Computed values

We ran HSE06 on Rb-site Cs in Ca1 F1 H2 Rb1 [P4/mmm] (1/6 substitution) and found that its theoretical largest Eg near the Fermi energy is 4.249 eV and its theoretical highest occupied to lowest unoccupied eigenvalue gap is 4.249 eV. We ran DD-r²SCANH on the neutral S vacancy in Li3 S1 Se3 Ta1 [R3m] (32 atoms/cell) and found that its theoretical largest Eg near the Fermi energy is 3.462 eV and its theoretical highest occupied to lowest unoccupied eigenvalue gap is 3.462 eV. In experiments on undoped Bi4Si3O12 (I-43d), the optical gap is 4.35 eV (single crystal, transmission cut-off wavelength). When Bi-site Re in eulytine (Bi4Si3O12) (1/8 substitution) is calculated with HSE06, the theoretical largest Eg near the Fermi energy is 2.034 eV, the theoretical highest occupied to lowest unoccupied eigenvalue gap is 2.034 eV and the total spin magnetic moment of the cell is 2 μ_B. When Ga substituting for Al in Al4PAs2Sb [I-42m] (1 in 16) is calculated with r²SCAN+D3(BJ)-ATM, the theoretical largest Eg near the Fermi energy is 1.501 eV and the theoretical highest occupied to lowest unoccupied eigenvalue gap is 1.501 eV. We ran LC-ωPBE on F5 N2 Sb1 [Immm] and found that its theoretical largest Eg near the Fermi energy is 12.52 eV and its theoretical highest occupied to lowest unoccupied eigenvalue gap is 12.52 eV. When the neutral S vacancy (site 2 of 6) in Hg1 Mg1 S6 Zn4 [P3m1] (36 atoms/cell) is calculated with r²SCAN, the theoretical largest Eg near the Fermi energy is 1.503 eV and the theoretical highest occupied to lowest unoccupied eigenvalue gap is 1.503 eV. In experiments on undoped SiO2 (phase not stated), the band gap is 9.0 eV (300 K). We ran r²SCAN on Si-site Zn (site 1 of 2) in keatite (SiO2) [P43212] (1/12 substitution) and found that its theoretical largest Eg near the Fermi energy is 4.492 eV and its theoretical highest occupied to lowest unoccupied eigenvalue gap is 0.936 eV. Experimentally, Ge1 O2 (rutile, P42/mnm) has a band gap of 4.68 eV. When Ge1 O2 [Pna21] is calculated with r²SCAN, the theoretical largest Eg near the Fermi energy is 4.410 eV and the theoretical highest occupied to lowest unoccupied eigenvalue gap is 4.410 eV. As measured, undoped ZnO (P63mc) has a band gap of 3.37 eV (300 K). We ran HSE12 on O-site Se in B1 ZnO (1/27 substitution) and found that its theoretical largest Eg near the Fermi energy is 2.588 eV and its theoretical highest occupied to lowest unoccupied eigenvalue gap is 2.588 eV. When O-site S (site 2 of 2) in Cl3 H4 K1 Mn1 O2 [P-1] (1/8 substitution) is calculated with r²SCAN, the theoretical largest Eg near the Fermi energy is 3.378 eV and the theoretical highest occupied to lowest unoccupied eigenvalue gap is 3.378 eV. Measurements on N4 Th3 (R-3m) find a band gap of 1.7 eV. We ran HSE06 on N4 Th3 [R-3m] and found that its theoretical largest Eg near the Fermi energy is 2.419 eV and its theoretical highest occupied to lowest unoccupied eigenvalue gap is 2.419 eV. We ran HSE06 on As1 Ca1 Se3 [P1] and found that its theoretical largest Eg near the Fermi energy is 1.884 eV and its theoretical highest occupied to lowest unoccupied eigenvalue gap is 1.884 eV. When As substituting for S (5-fold site) in LaAuS2 [Pbcm] (1 in 16) is calculated with HSE06 (remark: doubtful: a hybrid seldom loses a moment, so this one has probably kept a false state from its start), the theoretical largest Eg near the Fermi energy is 1.167 eV, the theoretical highest occupied to lowest unoccupied eigenvalue gap is 0.000 eV, the total spin magnetic moment of the cell is 0.000 μ_B and the highest spin moment of any atom is 0.000 μ_B. We ran DD-RSH-CAM on a neutral Pd-on-Se antisite in K2 Pd3 Se4 [Fddd] (36 atoms/cell) and found that its theoretical largest Eg near the Fermi energy is 1.690 eV and its theoretical highest occupied to lowest unoccupied eigenvalue gap is 1.690 eV. We ran r²SCAN0 on a neutral W-on-Te antisite (site 1 of 4) in Mo3 S4 Te4 W1 [Cm] (24 atoms/cell) (remark: doubtful) and found that its theoretical largest Eg near the Fermi energy is 0.964 eV and its theoretical highest occupied to lowest unoccupied eigenvalue gap is 0.964 eV. When Cd-site Ga (site 4 of 4) in Cd4 Hg3 S6 Se1 [Cm] (Ga doping level: 25%) is calculated with AK13, the theoretical largest Eg near the Fermi energy is 0.997 eV and the theoretical highest occupied to lowest unoccupied eigenvalue gap is 0.000 eV. When Hf3Pd4Bi2Sb2 [Fmm2] is calculated with r²SCAN+D3(BJ)-ATM, the theoretical largest Eg near the Fermi energy is 0.358 eV and the theoretical highest occupied to lowest unoccupied eigenvalue gap is 0.358 eV. We ran r²SCAN on Al2 Nb1 O8 Ta1 [Cm] and found that its theoretical largest Eg near the Fermi energy is 4.141 eV and its theoretical highest occupied to lowest unoccupied eigenvalue gap is 4.141 eV. When a neutral Au-on-Cs antisite in Au1 Cs1 P1 Rb1 [Amm2] (32 atoms/cell) is calculated with r²SCAN0, the theoretical largest Eg near the Fermi energy is 2.219 eV and the theoretical highest occupied to lowest unoccupied eigenvalue gap is 2.219 eV. We ran r²SCAN on Ti substituting for Bi in CaBi2O6 [P42/mnm] (1 in 8) and found that its theoretical largest Eg near the Fermi energy is 0.348 eV and its theoretical highest occupied to lowest unoccupied eigenvalue gap is 0.000 eV. When Ga3AlSb4 [Pm] is calculated with evGW@r²SCAN, the theoretical largest Eg near the Fermi energy is 0.816 eV and the theoretical highest occupied to lowest unoccupied eigenvalue gap is 0.816 eV. When Al6 In1 P7 [I-4m2] is calculated with HLE16, the theoretical largest Eg near the Fermi energy is 2.719 eV and the theoretical highest occupied to lowest unoccupied eigenvalue gap is 2.719 eV. We ran DD-r²SCANH on In2SiO5 [P-1] and found that its theoretical largest Eg near the Fermi energy is 5.609 eV and its theoretical highest occupied to lowest unoccupied eigenvalue gap is 5.609 eV. When the neutral Al vacancy (next to 4 Sb) in Al5 Sb3 Te3 [Pmm2] (44 atoms/cell) is calculated with mBJ, the theoretical largest Eg near the Fermi energy is 1.299 eV and the theoretical highest occupied to lowest unoccupied eigenvalue gap is 0.000 eV.